HSE03 predicts that ScAg<sub>3</sub>Zn<sub>8</sub> (P3m1, No. 156) (remark: doubtful) has an energy of mixing from ScZn2 and AgZn2 in the P63/mmc structure of -11.76 meV/atom. HSE06 predicts that a (10-11) film of yttrium disilicide (YSi<sub>2</sub>) (roughly 8 Å in thickness, outermost Si sites occupied by Ge) (remark: doubtful) has a density of states within about 0.2 eV of the Fermi level of 0.276 states/eV per atom. PBEsol predicts that a neutral vacant Ru site (VRu) in Y<sub>2</sub>RuPt<sub>3</sub>Ga<sub>4</sub> (P-4m2, No. 115) (40 atoms/cell) has a density of states within about 0.4 eV of the Fermi level of 0.509 states/eV per atom. PBEsol predicts that MnFe<sub>11</sub>Pt<sub>4</sub>Pd<sub>2</sub>Ni<sub>2</sub> (I4mm, No. 107) has a volume of 12.4 Å³/atom. DD-r2SCANH predicts that Ni substituting for Li (site 1 of 2) in Li2ZnGeSe4 (Pc) (1 in 8) has a calculated widest gap near the Fermi level of 2.114 eV, a calculated gap between filled and empty levels of 2.114 eV, a net spin moment of the cell of 1 μB and a largest spin moment on one atom of 0.993 μB. As measured, undoped Li2ZnGeSe4 (Pc) has a band gap of 2.5 eV (powder, diffuse reflectance). r²SCAN gives Hf<sub>3</sub>Cu<sub>4</sub>Si<sub>2</sub> (P-62m, No. 189) a density of states within about 0.4 eV of the Fermi level of 0.309 states/eV per atom. MACE-MPA-0 (machine-learned potential) predicts that Ir<sub>3</sub>Co(11-20) (R-3m, No. 166) (thickness t = 5.4 Å) has a surface energy of 2.72 J/m2. PBEsol predicts that rubidium permanganate (RbMnO<sub>4</sub>) (Pnma, No. 62) has a calculated band gap of 2.08 eV. BLYP predicts that the (010) surface of magnesium telluride (MgTe) (Pmmn, No. 59) (thickness t = 7.0 Å) has a surface energy of 0.21 J/m2. PET-OMat-S (machine-learned potential) gives Nb<sub>2</sub>AuC(11-20) (R3m, No. 160) (thickness t = 9.4 Å) a surface energy of 2.09 J/m2. HISS+SOC gives Ca substituting for Sr in BaSrAl4 (F-43m) (1 in 4) a density of states within about 0.4 eV of the Fermi level of 0.417 states/eV per atom. PBEsol gives Ta<sub>5</sub>W<sub>4</sub>(110) (I4/mmm, No. 139) (thickness t = 20.5 Å) a surface energy of 2.97 J/m2. vdW-DF gives a La substitutional on Ba (LaBa) (next to 3 Ba, 12 Mg and 1 Sr) in Ba<sub>3</sub>SrMg<sub>8</sub> (P3m1, No. 156) (1/9 substitution) (remark: doubtful: it includes the strain energy of another functional's geometry) a substitution energy of 0.34 eV. PBE0 predicts that Cs<sub>5</sub>AgO<sub>2</sub>Te (P4/mmm, No. 123) has a calculated band gap of 2.90 eV. HSE06 predicts that Tl<sub>3</sub>TiOF<sub>5</sub> (P1, No. 1) has a lattice constant a of 6.097 Å, a lattice constant b of 6.295 Å and a lattice constant c of 6.673 Å. rev-vdW-DF2 predicts that CrAlSe<sub>3</sub> (Cmc2<sub>1</sub>, No. 36) has a hole mass (harmonic mean over directions) of 1.440 m_e and a largest spin moment on one atom of 2.946 μB. PBEsol gives Ir<sub>4</sub>P<sub>5</sub>N<sub>3</sub> (P1, No. 1) an energy of formation of -0.28 eV/atom. HSE06 predicts that a Si substitutional on As (SiAs) (next to 1 As) in InAlAs<sub>2</sub> (Amm2, No. 38) (1/18 substitution) has a density of states within about 0.4 eV of the Fermi level of 0.260 states/eV per atom. PBEsol predicts that Te substituting for Sb in ThRhSb (F-43m) (1 in 8) has a calculated widest gap near the Fermi level of 0.693 eV and a calculated gap between filled and empty levels of 0.000 eV. rev-vdW-DF2 gives GaAl<sub>4</sub>AsSb<sub>4</sub>(100) (Imm2, No. 44) (thickness t = 8.6 Å) an ionization energy of 5.07 eV. r²SCAN predicts that Pb substituting for Al in YCuAl (P31m) (1 in 9) has a density of states within about 0.4 eV of the Fermi level of 0.501 states/eV per atom. LDA gives a neutral vacant Ge site (VGe) in natisite-type Na<sub>2</sub>TiGeO<sub>5</sub> (36 atoms/cell) a net spin moment of the cell of 4 μB and a largest spin moment on one atom of 0.549 μB. PBEsol gives a Li substitutional on Pd (LiPd) (site 3 of 4) in Ti<sub>2</sub>Pd<sub>9</sub>Ge (P4/mmm, No. 123) (1/36 substitution) a density of states within about 0.4 eV of the Fermi level of 0.372 states/eV per atom. PBEsol gives Ta<sub>4</sub>Pt<sub>4</sub>AlIn<sub>3</sub> (P-43m, No. 215) a longitudinal speed of sound in a polycrystal of 4.560 km/s, a transverse speed of sound in a polycrystal of 2.357 km/s and an elastic Debye temperature of 292.7 K.